Simulation summary

compound  symmetry  system  measured  functional  remark  result
PbSn₂S₂Se  Cmc2₁  -  -  GW (G0W0@r2SCAN)  -  computed direct band gap 1.106 eV
BaAlSiF(100) surface  P4/nmm  8.4 Å film  -  GW (G0W0@r2SCAN)  -  computed direct band gap 1.071 eV
La₂OSe₂  Cmc2₁  -  -  HISS+SOC  -  computed direct band gap 3.303 eV; directional harmonic mean hole mass ⟨1/m_h*⟩⁻¹ 0.801 m0
CsHO(100) surface  Pnma  8.8 Å film  -  GGA-PBEsol  -  computed direct band gap 2.792 eV
alpha-cristobalite SiO2  P41212  (101) surface, 8.2 Å film  bulk SiO2 (P42/mnm): optical gap 8.75 eV (single crystal, 290 K, optical absorption threshold)  HSE  -  computed direct band gap 7.120 eV
RbGeF2Cl  P21/m  (010) surface, 9.0 Å film  -  r²SCAN  -  computed direct band gap 4.117 eV
ScAgSnS₃  Cmcm  -  -  HISS  -  computed direct band gap 2.182 eV
magnesium tin nitride  -  (100) surface slab, about 9 Å thick ({10-10} on the underlying hexagonal axes), with Si for the outermost Sn  -  HSE  -  computed direct band gap 2.095 eV
K₄H₃F(100) surface  I4/mmm  13.7 Å film  -  HSE  -  computed direct band gap 3.995 eV
Ga₂AlP₃(010) surface  Cc  5.8 Å film  -  HSE  -  computed direct band gap 1.264 eV
In₂ZrI₆  R-3  two-dimensional (2D) nanosheet, 1 layer  -  HSE  -  computed direct band gap 2.046 eV
K₄CdBi₂(11-20) surface  R-3m  9.1 Å film  -  GGA-PBEsol  -  computed direct band gap 0.197 eV
ordered Cd₀.₄Zn₀.₆S₀.₄Te₀.₆(11-20) surface  R3m  6.3 Å film  -  HSE  -  computed direct band gap 2.510 eV
Cd₂ZnS₃(010) surface  Pmn2₁  12.1 Å film  -  HSE  -  computed direct band gap 2.661 eV
ordered In₀.₇₅Ga₀.₂₅P₀.₇₅Sb₀.₂₅(010) surface  Amm2  16.7 Å film  -  GGA-PBEsol  -  computed direct band gap 0.223 eV
TiGeN₂O(010) surface  Cc  12.0 Å film  -  HSE  -  computed direct band gap 3.162 eV
Ba₂OsH₆(111) surface  Fm-3m  4.6 Å film  -  HSE  -  computed direct band gap 2.314 eV
orthorhombic perovskite calcium hafnium sulfide(100) surface  -  13.9 Å film  -  GGA-PBEsol  -  computed direct band gap 1.776 eV
strontium orthosilicate(010) surface  Fddd  12.7 Å film  -  mTASK  doubtful: the result may have an error that comes from the set-up or the analysis  computed direct band gap 4.649 eV
SrTiN₂(100) surface  P4/nmm  5.8 Å film  bulk SrTiN2 (P4/nmm): band gap 1.63 eV (polycrystal, optical absorption edge)  HSE  -  computed direct band gap 2.410 eV
AlB₂PAs₂(100) surface  Imm2  7.0 Å film  -  HLE17  -  computed direct band gap 1.240 eV
Cu2SnS3  -  (010) film, about 11 Å thick (on the ordered crystal's own axes), with Se for the outermost S  -  r²SCAN  doubtful: the gap is so narrow that the bands may be crossed or inverted  computed direct band gap 0.137 eV
strontium metatantalate(10-11) surface  P-31m  10.4 Å film  bulk SrTa2O6 (orthorhombic, Pnma): band gap 4.4 eV  HSEsol+SOC  -  computed direct band gap 6.004 eV
WReS₄  P-1  -  -  r²SCAN  doubtful: the gap is so narrow that the bands may be crossed or inverted  computed direct band gap 0.342 eV